DFT results

Task: estimate the PET-OMAD-S (machine-learned potential) result for trigonal Ta₃MoN₂ (P-3m1, No. 164) (P-3m1 ordering, 12% unlike pairs).
Answer: formation enthalpy -0.80 eV/atom

Q: What does hybrid DFT (HSE06) give for MgCN2 (R-3m)?
A: The electron effective mass m* is 0.86 m_0.

Task: estimate the LAK result for monoclinic AgCrTe₂ (Cm, No. 8) (remark: not the ground state).
Answer: magnetic moment per atom 0.00 μB per atom

Q: What does MACE-MPA-0 (machine-learned potential) give for Co2Pt3Ni2 (R3m)?
A: The modulus of rigidity (Hill average) is 82.69 GPa, the Young's modulus E in the Hill approximation is 220.2 GPa, the C11 is 370.6 GPa, the C12 is 170.7 GPa, the C13 is 138.7 GPa and the C33 is 330.7 GPa.

Q: What does MGGAC give for IrCu5 (R32)?
A: The computed electronic band gap is 0.00 eV.

Task: estimate the r2SCAN+D3(BJ) result for monoclinic Al₂TeS₄ (C2/m, No. 12).
Answer: ρ_calc 3.167 g/cm³, ⟨dNN⟩ 2.298 Å, unit cell dimension a 12.09 Å, cell parameter along the b axis 3.721 Å, unit-cell parameter c 8.920 Å and conventional unit-cell parameter β 126.0 degrees

Task: estimate the DFT-PBEsol result for monoclinic Ni₂CuAl (P2/m, No. 10).
Answer: electronic DOS in a window of about ±0.2 eV centered on the Fermi energy 0.696 states/eV per atom

Task: estimate the PBE+U result for trigonal BaNi₂Ge₂O₈ (P-3, No. 147).
Answer: computed k-mesh bandgap (can be wider than the actual bandgap, values under 0.1 eV given as 0) 1.90 eV

Q: What does SCAN+rVV10 give for monoclinic CdGa₄P₄Se (Cm, No. 8)?
A: The computed Eg (direct) is 1.499 eV.

Q: What does DFT (r2SCAN) give for cubic ordered Cd₀.₅Hg₀.₅Se (Fd-3m, No. 227)?
A: The ρ_calc is 8.361 g/cm³, the ⟨dNN⟩ is 2.849 Å and the unit cell dimension a is 11.44 Å.

Q: What does hybrid DFT (HSE06) give for tetragonal Ca₂CuGa₃Al₄ (P-4m2, No. 115)?
A: The lowest optical phonon frequency at Γ (imaginary shown as negative) is 53.18 cm⁻¹.

Q: What does DFT (LDA) give for monoclinic CaSb₄ (P2₁/c, No. 14)?
A: The computed electronic band gap is 0.39 eV.

Task: estimate the DFT-PBEsol result for DyCoGa5 (P4/mmm).
Answer: ρ_calc 8.212 g/cm³, ⟨dNN⟩ 2.578 Å, unit cell dimension a 4.145 Å, unit-cell parameter c 6.708 Å and average distance from the Dy site to its 12 nearest neighbors 2.930 Å
As measured, it has a = 4.216, c = 6.802 Å (HoCoGa5 type).

Task: estimate the vdW-DF2 result for monoclinic Bi₂GaSbTe₆ (Pm, No. 6) (Pm ordering, 30% unlike pairs) (remark: doubtful: the cells may differ in a second way, such as a distortion that only some of them made, so their differences needn't come from the stated change).
Answer: computed electronic band gap 0.00 eV

Q: What does DFT-PBEsol give for KLiWO4 (I-4)?
A: The computed electronic band gap is 4.96 eV.

Q: What does DFT (r2SCAN) give for Au2Si (Fm-3m)?
A: The bulk modulus is 133 GPa.

Task: estimate the MACE-MPA-0 (machine-learned potential) result for rock-salt PbTe (Fm-3m).
Answer: modulus of rigidity (Hill average) 20.38 GPa, Young's modulus E in the Hill approximation 51.97 GPa, C11 91.39 GPa, C12 12.10 GPa, C44 12.61 GPa and Poisson's ratio (Voigt–Reuss–Hill average) 0.275
When PbTe (Fm-3m) is measured, the shear modulus is 21.1 GPa (300 K, from measured sound speeds, ultrasonic pulse-echo), the Young's modulus is 58 GPa, the C11 is 108 GPa (303.2 K, measured by Houston et al.), the C12 is 7.64 GPa (altaite, 298 K), the C44 is 13 GPa (rock salt, 300 K) and the Poisson's ratio is 0.28 (rock salt, ultrasonic sound velocity).

Q: What does DFT (r2SCAN) give for tetragonal Mn₂Co₄SiGe (P4/mmm, No. 123) (+1% (001) biaxial strain)?
A: The unit cell dimension a is 4.021 Å, the unit-cell parameter c is 5.585 Å, the ρ_calc is 8.207 g/cm³, the ⟨dNN⟩ is 2.439 Å, the minimum first-shell coordination distance d_min of Co is 2.430 Å and the longest Co–X distance (X = first-shell neighbor) is 2.857 Å.

Task: estimate the DFT (r2SCAN) result for monoclinic ScS₂ (C2/m, No. 12).
Answer: mean atomic volume 19.7 Å³ per atom

Task: estimate the DFT (r2SCAN) result for trigonal Ni₂AgCuAl₆ (P3m1, No. 156).
Answer: unit cell dimension a 4.123 Å, unit-cell parameter c 9.989 Å, ρ_calc 5.089 g/cm³ and ⟨dNN⟩ 2.411 Å

Q: What does MACE-MPA-0 (machine-learned potential) give for tetragonal Ti₂CrPt₉ (P4/mmm, No. 123) (-3% (110) biaxial strain)?
A: The strain energy per atom is 37.52 meV per atom and the mean biaxial stress (tension positive) is -13.06 GPa.

Q: What does DFT-PBEsol give for hexagonal HoSeH (P-6m2, No. 187) (remark: not the ground state)?
A: The electronic DOS in a window of about ±0.2 eV centered on the Fermi energy is 2.305 states/eV per atom, the average Fermi velocity is 0.390 10⁵ m/s, the spin polarisation of the electronic states near the Fermi level is -96.32 % and the max. atomic spin moment ms is 3.766 μ_B.

Task: estimate the DFT-PBEsol result for monoclinic Au₂Al₂GeO₆ (C2/m, No. 12).
Answer: mean atomic volume 12.0 Å³ per atom

Task: estimate the PBEsol+SOC result for tetragonal Ti₄N₃ (I4/mmm, No. 139).
Answer: electronic DOS in a window of about ±0.2 eV centered on the Fermi energy 0.551 states/eV per atom